Simulation summary

| crystal | space group | system | method | result | observed |
|---|---|---|---|---|---|
| lithium thiogermanate | No. 62 | using the r²SCAN-relaxed structure | HSE06 with spin-orbit coupling | calculated electronic band gap 3.63 eV | band gap = 4.13 eV (orthorhombic) |
| B2 ScPt | Pm-3m | - | DFT-PBEsol | atomic volume 17.3 A^3/atom | volume = 17.45 Å³/atom (diffraction) |
| rhodium silicide | No. 14 | - | AM05 | length of lattice vector a 4.571 Å; cell parameter along the b axis 4.578 Å; c-axis lattice parameter 5.497 Å; β 116.86 ° | a = 4.589, b = 4.573, c = 5.524 Å (powder, on the paper's own axes) |
| alpha-manganese arsenide | - | - | PBE+U | atomic volume 19.7 A^3/atom | MnAs (Pnma): volume = 16.73 Å³/atom (diffraction) |
| 1T-palladium ditelluride | - | - | r2SCAN+rVV10 | atomic volume 24.5 A^3/atom | volume = 23.90 Å³/atom (113 K, diffraction) |
| K2FeGe3Se8 | No. 4 | - | r2SCAN0 | atomic volume 29.9 A^3/atom | volume = 28.22 Å³/atom (153 K, diffraction) |
| D019 YAl3 | P63/mmc | on the r2SCAN structure | RPA | formation energy per atom -0.48 eV/atom | formation enthalpy = -186 kJ/mol (give or take 0.019, at 298 K, by high-temperature Calvet calorimetry) |
| lithium triniobate | No. 14 | - | DFT-PBE | low-frequency dielectric constant 38.1 | static permittivity = 34 (ceramic, at microwave frequency) |
| cesium triborate | No. 19 | - | revPBE+D3 | length of lattice vector a 6.431 Å; cell parameter along the b axis 8.613 Å; c-axis lattice parameter 9.098 Å | a = 6.18, b = 8.48, c = 9.17 Å (diffraction, on the paper's own axes) |
| Li3Al2 | No. 166 | - | HSE06+D3 | formation energy per atom -0.24 eV/atom | - |
| V2CAs | P63/mmc | - | r2SCAN+D4 | net spin moment 0.00 μ_B/atom | - |
| Ag2MoI4O14 | No. 15 | - | r2SCAN+D4 | calculated electronic band gap 2.09 eV | - |